Computed values

Within MACE-MPA-0 (machine-learned potential), O4SiTe [Cmmm] is found to have a mean atomic volume of 11 Å³ per atom.
Within SCAN, MnSi [P63/mmc] is found to have a net magnetic moment μ of 1.5 Bohr magnetons per atom. In experiments on MnSi (cubic B20, P213), the saturation moment per atom is 0.2 μB (single crystal, SQUID magnetometry).
Within PBE+D3(BJ), BaHg2O5Sn [P3m1] is found to have a mean atomic volume of 15 Å³ per atom.
Ge3Si2Sn [P3m1] (-2% uniaxial strain along [0001]) was studied in PBEsol, where its calculated band gap equals 0.0 eV.
Within LDA, orthorhombic MgN2Si is found to have an electron effective mass m* of 0.38 m₀.
Within PBE, GdLuGaAlO6 [Cm] (on the lattice of LuInGaAlO6) is found to have a maximum spin magnetic moment on a single atom of 6.767 μB.
Within PBE, marcasite-type FeSe2 (-1.5% uniaxial strain along [001]) (remark: doubtful) is found to have a calculated band gap of 0.3 eV. Measurements on unstrained FeSe2 (Pnnm) find a band gap of 0.9 eV.
Mo4Se3Te5 [P3m1] was studied in rev-vdW-DF2, where its crystallographic density Dx equals 7.444 g/cm^3, its average nearest-neighbor distance equals 2.641 angstrom, its unit cell dimension a equals 3.447 angstrom and its avg. NN distance at the Mo site (6 neighbors) equals 2.662 angstrom.
Within r2SCAN+D3(BJ), In4S3Se3 [P2/m] (+3% biaxial strain in the (001) plane) is found to have a mean atomic volume of 25 Å³ per atom.
Within PBE, Co5Zn8 [I-43m] is found to have a mean atomic volume of 13 Å³ per atom.
Within PBEsol, Al4Te3 [R-3m] is found to have an enthalpy of formation of -0.1 eV/atom.
KNaTaNbO6 [Pmmm] (-2.4% biaxial strain in the (100) plane) was studied in PBEsol, where its electron effective mass m* equals 0.38 m₀.
Within PBEsol, GePt2 [P63/mmc] (at 3 GPa) is found to have a calculated band gap of 0.0 eV.
MoS4Zr [P-6m2] (-0.8% biaxial strain in the (0001) plane) was studied in PBE+D3(BJ), where its unit cell dimension a equals 3.310 angstrom, its length of lattice vector c equals 12.06 angstrom, its crystallographic density Dx equals 4.575 g/cm^3, its average nearest-neighbor distance equals 2.478 angstrom, its smallest first-neighbour distance of zirconium equals 2.518 angstrom and its maximum distance from Zr to its first-shell neighbors equals 2.518 angstrom.
Within TPSS, Nb3P5Ta2 [C2/m] is found to have a calculated band gap of 0.0 eV.
HfMnV [Imma] was studied in MACE-MPA-0 (machine-learned potential), where its mean atomic volume equals 15 Å³ per atom.